C7H9N2O4P (P-1): calculated and measured properties

Volume: expt.: 10.05 Å³/atom (298 K, diffraction) | calculated: r²SCAN+rVV10 9.46 Å³/atom